Formula & Space group & System & observed & Theory & Remark & Result \\
\hline
monoclinic BInSb$_2$ & Cm & - & - & AM05 & - & near-Fermi-level density of states (DOS, window half-width ≈ 0.2 eV) 0.404 states/eV per atom \\
rhombohedral Au$_4$CdGeLa$_2$ & R$\bar{3}$m & biaxial ε$_∥$ = +0.8%, (10$\bar{1}$0) plane & - & PBE & doubtful: the k-mesh, or the interpolation on it, may be too coarse & near-Fermi-level density of states (DOS, window half-width ≈ 0.2 eV) 0.457 states/eV per atom \\
tetragonal AlCe$_2$O$_6$Ru & P4/mmm & - & - & LDA & - & near-Fermi-level density of states (DOS, window half-width ≈ 0.2 eV) 1.407 states/eV per atom; electron spin polarization in an energy window around E$_F$ 81.67 %; maximum local spin moment 0.783 Bohr magnetons \\
orthorhombic CoFeNiPd & Pmmm & - & - & PBE & - & near-Fermi-level density of states (DOS, window half-width ≈ 0.2 eV) 0.723 states/eV per atom; average electron speed at the Fermi level 3.449 10⁵ m/s; electron spin polarization in an energy window around E$_F$ -59.34 %; maximum local spin moment 2.917 Bohr magnetons \\
monoclinic ordered Ta$_{0.4}$Nb$_{0.6}$N & C2/m & P = 2 GPa & - & AM05 & - & near-Fermi-level density of states (DOS, window half-width ≈ 0.2 eV) 0.390 states/eV per atom \\
cubic Mn$_3$Pt & Pm$\bar{3}$m & - & ordered moment = 3 μB (Cu3Au type, for Mn, 77 K, atomically ordered) & PBEsol & not the ground state & near-Fermi-level density of states (DOS, window half-width ≈ 0.2 eV) 1.249 states/eV per atom; average electron speed at the Fermi level 3.516 10⁵ m/s; electron spin polarization in an energy window around E$_F$ 16.25 %; maximum local spin moment 0.649 Bohr magnetons \\
hexagonal NbSe$_4$Y & P$\bar{6}$m2 & at the lattice parameters of BiNbSe$_4$ & - & LDA & - & near-Fermi-level density of states (DOS, window half-width ≈ 0.2 eV) 1.176 states/eV per atom \\
orthorhombic Al$_2$KSb$_2$Y & Pmm2 & P = 3 GPa & - & PBEsol & doubtful & near-Fermi-level density of states (DOS, window half-width ≈ 0.2 eV) 0.349 states/eV per atom \\
ZrTiNb2N4 & R3m & -2% biaxial strain in the (0001) plane & - & optB86b-vdW & - & near-Fermi-level density of states (DOS, window half-width ≈ 0.2 eV) 0.438 states/eV per atom \\
rhombohedral CN$_3$Zr$_6$ & R3 & +0.75% strain applied along the [0001] axis & - & PBE & - & near-Fermi-level density of states (DOS, window half-width ≈ 0.2 eV) 0.625 states/eV per atom; ΔE vs. the undeformed cell 0.702 meV/atom; uniaxial normal stress (compression negative) 2.176 GPa \\
cubic AgTe$_3$ & Im$\bar{3}$m & +1.5% axial strain along [111] at fixed cross-section & - & revPBE+D3(BJ) & doubtful & near-Fermi-level density of states (DOS, window half-width ≈ 0.2 eV) 0.419 states/eV per atom; average electron speed at the Fermi level 8.027 10⁵ m/s \\
tetragonal CoPd$_3$ & P4/mmm & P = 8 GPa & CoPd3 (alloy, Fm-3m) at ambient pressure: ordered moment = 2 μB (for Co, neutron diffuse scattering) & PBEsol & - & near-Fermi-level density of states (DOS, window half-width ≈ 0.2 eV) 0.942 states/eV per atom; average electron speed at the Fermi level 3.858 10⁵ m/s; electron spin polarization in an energy window around E$_F$ -50.88 %; maximum local spin moment 1.982 Bohr magnetons \\
tetragonal AuS$_2$Sb & P4mm & - & - & LDA & doubtful & near-Fermi-level density of states (DOS, window half-width ≈ 0.2 eV) 0.257 states/eV per atom \\
Cu3Sn & P-6m2 & - & - & LDA & - & near-Fermi-level density of states (DOS, window half-width ≈ 0.2 eV) 0.377 states/eV per atom \\
orthorhombic iron tetraboride & Pnnm & P = 2.5 GPa & - & LDA & - & near-Fermi-level density of states (DOS, window half-width ≈ 0.2 eV) 0.332 states/eV per atom \\
MoWRh3Co3 & P-4m2 & - & - & PBE & - & near-Fermi-level density of states (DOS, window half-width ≈ 0.2 eV) 0.816 states/eV per atom; electron spin polarization in an energy window around E$_F$ -0.84 %; maximum local spin moment 0.659 Bohr magnetons \\